Calculated properties

Gd3MgH8 in Pm-3m by DFT (r2SCAN) -> relative mass loss Δm/m0 for the first H₂ release step 0.40 %
orthorhombic NdTeCl in Pnma, No. 62 by DFT-PBE (remark: 4f moments left out) -> net spin moment 0.00 μ_B/atom
hexagonal Be₃VN₃ in P-6m2, No. 187 by DFT-PBE -> E_f -1.04 eV per atom
Co6NiPt in Fm-3m by DFT (r2SCAN) -> maximum local magnetic moment 2.06 μB, magnetization 1.61 T, magnitude of the spin polarization at the Fermi level 61 %, energy change from FM to the most stable non-FM ordering 134 meV per magnetic atom
orthorhombic Ca₂CuSi₃ in Fmmm, No. 69 by DFT-PBE -> E_f -0.51 eV per atom
triclinic copper sulphate in P-1, No. 2 by DFT (r2SCAN) -> volume per atom 12.8 Å³ per atom [experiment: CuSO4 (Pnma): volume 11.30 Å³/atom (diffraction)]
tetragonal Ba₂Ca₂P₂O in I4/mmm, No. 139 by r2SCAN+rVV10 -> E_f -1.94 eV per atom
trigonal calcium silicon nitride in P3₁21, No. 152 by an optimally tuned hybrid -> calculated energy gap 5.43 eV [experiment: CaSiN2 (orthorhombic, Pbca): optical gap 4.16 eV (approximate value, diffuse reflection spectrum)]
orthorhombic ZrMn₂Fe₄Ga₆ in Immm, No. 71 by DFT (r2SCAN) -> crystal density 7.70 g cm⁻³, energy above the convex hull of competing phases 17 meV atom⁻¹, atomization energy per atom 3.95 eV per atom, electronic DOS g(EF) 0.42 per eV per atom
hexagonal UPuBr₆ in P-6, No. 174 by r2SCAN+rVV10 (remark: the magnetic order is undecided) -> maximum local magnetic moment 4.96 μB, magnetization 0.39 T, magnitude of the spin polarization at the Fermi level 100 %, energy change from FM to the most stable non-FM ordering 3 meV per magnetic atom
Ce4BiO4I in P4/mmm by hybrid DFT (HSE06) -> calculated energy gap 0.00 eV
hexagonal Y₃Mn₃In₂Ga in P-62m, No. 189 by DFT (r2SCAN) -> crystal density 5.97 g cm⁻³, energy above the convex hull of competing phases 25 meV atom⁻¹, atomization energy per atom 3.72 eV per atom, electronic DOS g(EF) 0.42 per eV per atom
spinel LiNi₂O₄, double counting: following, kelvin: 600 by PBEsol+DMFT at 600 K, paramagnetic -> DMFT-calculated electronic gap of the paramagnet 0.0 eV, mass renormalisation factor within DMFT 1.7, DMFT electronic specific heat coefficient per formula unit 35.1 mJ/(mol K²), largest PM-state long-lived site magnetic moment along one axis calculated with DMFT 0.5 μB, largest single-axis instantaneous local moment from dynamical mean-field theory 1.27 μB
trigonal SrTiTeO₆ in P312, No. 149 by DFT (r2SCAN) -> calculated Eg^dir 3.26 eV
cubic Ce₃InN in Pm-3m, No. 221 by DFT (r2SCAN) -> crystal density 7.33 g cm⁻³, energy above the convex hull of competing phases -79 meV atom⁻¹, atomization energy per atom 4.83 eV per atom, electronic DOS g(EF) 0.85 per eV per atom
tetragonal cesium metaperiodate in I4₁/a, No. 88 by G0W0 with spin-orbit coupling -> calculated energy gap 6.27 eV
monoclinic VBN₂ in C2/m, No. 12 by DFT (r2SCAN) -> maximum local magnetic moment 1.48 μB, magnetization 0.00 T
triclinic ordered Cs₀.₇₅Li₀.₂₅Sn in P-1, No. 2 by DFT (r2SCAN) -> volume per atom 45.0 Å³ per atom
TiNi6Si in Fm-3m by DFT (r2SCAN) -> E_f -0.40 eV per atom
rhombohedral Mg₃SbAs in R3m, No. 160 by r2SCAN+rVV10 -> E_f -0.61 eV per atom
K3TlO3 in R3m by the learned potential PET-MAD, at its own relaxed structure and not DFT's -> volume after relaxation with a machine learning potential 23.32 Å³ per atom, formation energy from a machine learning potential at its own optimized geometries -1.158 eV per atom, MLIP energy above competing phases (MLIP-relaxed structures) 97 meV atom⁻¹
triclinic MgVO₃ in P-1, No. 2 by hybrid DFT (HSE06) -> calculated energy gap 3.01 eV
LiTi2Pt3As3 in Cm by DFT (r2SCAN) -> volume per atom 17.5 Å³ per atom
Sm2SF4 in R-3m by DFT-PBE -> volume per atom 14.9 Å³ per atom
tetragonal BaZnCl₄ in I4₁/a, No. 88 by r2SCAN+rVV10 -> calculated Eg^dir 5.32 eV
monoclinic tantalum oxide nitride in P2₁/m, No. 11, compare: structure by PBE against the same structure -> PBE energy above the lower-lying structure in the trial's report 69 meV atom⁻¹
Rb2ScInCl6 in Fm-3m by DFT (r2SCAN) -> electronic part of the relative permittivity at the r²SCAN level 3.26
orthorhombic EuGe in Cmcm, No. 63 by DFT-PBE -> volume per atom 26.3 Å³ per atom
tetragonal Ba₂TaMoO₆ in P4₂/mmc, No. 131 by DFT (r2SCAN) -> crystal density 7.84 g cm⁻³, energy above the convex hull of competing phases 22 meV atom⁻¹, atomization energy per atom 6.44 eV per atom, electronic DOS g(EF) 0.12 per eV per atom
rhombohedral CeMgF₆ in R-3, No. 148 by DFT (r2SCAN) -> volume per atom 15.7 Å³ per atom
Sr3W2O8F2 in P-1 by DFT (r2SCAN) -> net spin moment 0.00 μ_B/atom
lucabindiite (KAs₄O₆Cl) by DD-r2SCANH with spin-orbit coupling -> energy by which the lowest direct gap exceeds the band gap with the DD-r2SCANH functional 0.14 eV